Al2AsP [P3m1], (11-20) surface, 7.9 Å film by DFT-LDA (remark: doubtful: it includes the strain energy of another functional's geometry) -> surface energy 0.9 J/m²
Ni₂InSb [Pmn2₁, orthorhombic] by SevenNet-0 (machine-learned potential) -> lowest optical phonon at the zone centre (negative if imaginary) 49.90 cm⁻¹
Cd3Br4Cl2 [P-1], sheet, 2 layers by r2SCAN+D4 -> electron affinity 3.8 eV
BaSnGe2 [Cmcm] by r²SCAN (remark: doubtful) -> density of states at the Fermi level 0.328 states/eV per atom
spinel CuRh₂S₄ by DFT-LDA -> volume 16 Å³ per atom; vs expt.: volume 16.76 Å³/atom (diffraction)
AgI [I-4m2], Te substituting for I, under +3% of biaxial strain in the (001) plane, 1 in 16 by revPBE (remark: doubtful) -> net spin moment of the cell 0.151 μB, largest spin moment on one atom 0.048 μB
monoclinic NaOH [P21/m], F substituting for O, 1 in 8 by GGA-PBE (remark: doubtful) -> net spin moment of the cell 0.126 μB, largest spin moment on one atom 0.040 μB
rutile hafnium oxide [P4₂/mnm, tetragonal], (100) face, 12.1 Å thick film by PET-MAD-S 1.6 (machine-learned potential) -> surface energy 1.6 J/m²
calcium diazenide [I4/mmm, tetragonal], (100) face, 9.0 Å thick film by PBE+D3 -> work function 2.6 eV
MoFe2B4, (001) film, about 12 Å thick, with Os for the outermost Fe by r²SCAN -> work function 5.2 eV
KCNS [Pbcm], (010) surface, 6.6 Å film by r²SCAN -> electron affinity 1.5 eV
GeSiO4 [Pmn21], (100) surface, 5.6 Å film by GGA-PBEsol -> ionization energy 8.0 eV
YScAlN₃ [P3m1, trigonal], (112̄0) face, 4.7 Å thick film by GGA-PBEsol -> ionization energy 3.4 eV
ordered Si₁.₅Ge₀.₅C [Pm, monoclinic] by GFN1-xTB (tight binding) -> volume 15 Å³ per atom
ordered TaAs₀.₅P₀.₅ [Imm2, orthorhombic], (010) face, 3.4 Å thick film by GGA-PBEsol (remark: doubtful: it includes the strain energy of another functional's geometry) -> surface energy 2.0 J/m²
CoNiSi₄ [P4/mmm, tetragonal], (101) face, 9.2 Å thick film by PET-MAD-S 1.6 (machine-learned potential) -> surface energy 1.5 J/m²
TiBr4 [C2/c], S substituting for Br (1-fold site), 12.5% S by HSE (remark: doubtful) -> computed widest gap near the Fermi level 1.072 eV
La2NiSi3 [P-6m2], (11-20) surface, 4.0 Å film by GGA-PBE -> work function 3.8 eV
ilmenite cadmium metastannate [R3̄, rhombohedral] by HSE06@PBE -> computed band gap 2.8 eV; vs expt.: band gap 3.07 eV (ilmenite)
stishovite (silica), (110) face, 15.0 Å thick film by PBE+D3 -> electron affinity 4.1 eV; vs expt.: SiO2 (phase not stated): electron affinity 0.9 eV
TiNbSi4 [F222], (110) surface, 4.1 Å film by GGA-PBEsol (remark: doubtful) -> density of states within about 0.2 eV of the Fermi level 0.740 states/eV per atom
cubic silver oxide by MACE-MPA-0 (machine-learned potential) -> longitudinal speed of sound in a polycrystal 3.098 km/s, transverse speed of sound in a polycrystal 0.718 km/s, elastic Debye temperature 91.74 K; vs expt.: Debye temperature 90 K
CuAl4, (001) film, about 12 Å thick ({311} on the underlying cubic axes) by GGA-PBE -> work function 4.3 eV
GaAl₅P₆ [P1, triclinic], neutral vacant P site (Va_P) (site 3 of 6), 48-atom cell, μi = μi(pure element) by PBE+D4 (remark: doubtful: it includes the strain energy of another functional's geometry) -> formation energy 4.4 eV
copper indium telluride [C2/m, monoclinic], (010) face, 8.3 Å thick film by GGA-PBE -> mean distance to the nearest neighbour 2.729 Å, distance between the film's outermost nuclei 6.383 Å, shortest distance between two atoms 2.634 Å
ordered Sn₀.₂₅Si₀.₇₅C [P3m1, trigonal], As substitutional on C (As_C) (site 1 of 4), -1.5% biaxial strain in the (0001) plane (indexed on the ordered cell), 1 in 16 by PET-OMAD-S (machine-learned potential) -> substitution energy 2.6 eV
MgHgZn2S4 [P3m1], (11-20) surface, 9.8 Å film by revPBE -> computed band gap 2.0 eV
MoGeSi [I4mm, tetragonal], (100) face, 8.2 Å thick film by GGA-PBEsol -> density of states within about 0.2 eV of the Fermi level 0.661 states/eV per atom
gallium phosphide, thin film exposing the (110) face, thickness of about 10 Å, with substitution of the outermost P by Sb by r²SCAN -> ionization energy 4.3 eV
Zr₄CN [Cmmm, orthorhombic] by GGA-PBE -> density of states within about 0.2 eV of the Fermi level 0.628 states/eV per atom
PtNi₃GeSi [P3m1, trigonal] by PET-OMat-S (machine-learned potential) -> bulk modulus 150 GPa
Ti₃MoSi₂C₆ [C2, monoclinic], (100) face, 14.5 Å thick film by GGA-PBEsol -> density of states within about 0.2 eV of the Fermi level 0.336 states/eV per atom